CsCl-type TaMo by PET-OMat-S (machine-learned potential) => enthalpy of formation -0.18 eV per atom
rhombohedral V$_{2}$WNb$_{2}$ in R-3m by r²SCAN => mass density 10.03 g/cm³, avg. NN distance r$_{NN}$ 2.691 Å, lattice constant a 4.436 Å, c 13.75 Å, average of the 8 shortest interatomic distances from the Nb site 2.731 Å
TlPbGeO3F in P-6m2 by GW (G0W0@r2SCAN) => calculated bandgap 3.95 eV
orthorhombic PbSnSe$_{2}$ in Amm2, +1% uniaxial strain along [010] by rev-vdW-DF2 => volume 27.9 Å³/atom
hexagonal RhCu$_{7}$ in P-6m2, at 5 GPa by MACE-MPA-0 (machine-learned potential) => volume 13.1 Å³/atom
NbRhCu2Ni2 in Imm2 by optB88-vdW => average DOS within approximately ±0.2 eV of the Fermi level 0.696 states/eV per atom
tetragonal Ba$_{2}$Ca$_{2}$SbBiS in I4mm by r²SCAN => volume 36.1 Å³/atom
LaPdPtGe2 in I-4m2 by HSE12 => average DOS within approximately ±0.2 eV of the Fermi level 0.389 states/eV per atom
triclinic C$_{18}$H$_{12}$Br$_{4}$ in P-1, at 8 GPa by MACE-MPA-0+D3(BJ) (machine-learned potential) (remark: doubtful: it relaxed to a cell whose proportions differ from the given one's by over 8%; without LO-TO splitting) => highest Γ-point phonon frequency 3203 cm⁻¹
monoclinic HfTa$_{2}$TiO$_{8}$ in P2/m by r2SCAN+rVV10 => calculated bandgap 0.00 eV
NiAs-type VS in P6$_{3}$/mmc, at 10 GPa by AM05 => volume 12.1 Å³/atom [expt.: VS (P63/mmc) at ambient pressure: volume = 14.21 Å³/atom (diffraction)]
trigonal Nb$_{3}$CoNi$_{2}$Si$_{3}$ in P3m1, -0.5% biaxial strain in the (0001) plane by PET-OMat-S (machine-learned potential) => E$_{strain}$ 0.380 meV atom⁻¹, direction-averaged in-plane stress σ$_{ip}$ (positive for tension) -0.814 GPa
monoclinic FePtNi$_{4}$ in C2/m by PBEsol => minimum first-shell distance around Pt 2.530 Å, largest Pt–ligand distance in the first coordination shell 2.553 Å
hexagonal MnFe in P-6m2, P-6m2 order with 64% unlike pairs by r²SCAN => magnetization M 3.22 μB/atom
orthorhombic NOBr in Pnma by vdW-DF3-opt2 => volume 19.6 Å³/atom
tetragonal Lu$_{5}$IrIn$_{4}$ in P4/mmm by MS0 => calculated bandgap 0.00 eV
monoclinic KRbCd$_{2}$Ir$_{2}$Cl$_{12}$ in C2 by LDA (remark: doubtful) => conduction-band effective mass 5.66 m_0
V2WCr2 in R-3m by r²SCAN => volume 13.0 Å³/atom
Mg2Al3GaO8 in R-3m by SevenNet-0 (machine-learned potential) => enthalpy of formation -2.80 eV per atom
tetragonal KLaZrSnO$_{6}$ in I-4, -2% biaxial strain in the (110) plane by PBEsol => E$_{strain}$ 12.43 meV atom⁻¹, direction-averaged in-plane stress σ$_{ip}$ (positive for tension) -7.370 GPa
ilmenite ZnSnO$_{3}$, -2% uniaxial strain along [0001] by PBEsol+D3 => harmonic average of the effective mass of holes over crystal directions 2.318 m_0, E$_{strain}$ 1.904 meV atom⁻¹, uniaxial stress (+ tensile, − compressive) -3.426 GPa
monoclinic Sr$_{4}$MgZnSb$_{4}$ in Cm by PBEsol => harmonic average of the effective mass of holes over crystal directions 0.286 m_0
hexagonal Mg$_{2}$PdAl in P6$_{3}$/mmc by TPSS => enthalpy of formation -0.45 eV per atom
rhombohedral Co$_{5}$In$_{2}$Ni in R3m by PBEsol => spin polarisation near the Fermi level -63.52 %, largest single-site spin moment (m$_{max}$) 1.858 Bohr magnetons
C6H12N2O8 in P-1 by rVV10 => enthalpy of formation -0.78 eV per atom
trigonal CsRbZnFeH$_{6}$ in P3m1 by N12-SX => calculated direct band gap 3.931 eV
ScHfCoZn in P4mm, spins alternating (100) planes by PBEsol => volume 16.3 Å³/atom
tetragonal RhAu$_{8}$ in I4/mmm, -1.5% uniaxial strain along [001] by r²SCAN => lattice constant a 8.695 Å, c 4.073 Å, mass density 18.10 g/cm³, avg. NN distance r$_{NN}$ 2.861 Å, minimum first-shell distance around Rh 2.864 Å, largest Rh–ligand distance in the first coordination shell 2.873 Å
ScAs3Se4Te2 in Cm by PET-OMat-S+D3(BJ) (machine-learned potential) => lowest ω$_{opt}$(Γ) (< 0 if imaginary) 45.61 cm⁻¹
tetragonal Zr$_{4}$GaSi in I422 by HSE06 => enthalpy of formation -0.70 eV per atom
rhombohedral W$_{2}$MoRh in R-3m by PBEsol => lowest ω$_{opt}$(Γ) (< 0 if imaginary) -43.71 cm⁻¹
Na2AuCoO4 in Pm by PBEsol => calculated bandgap 0.53 eV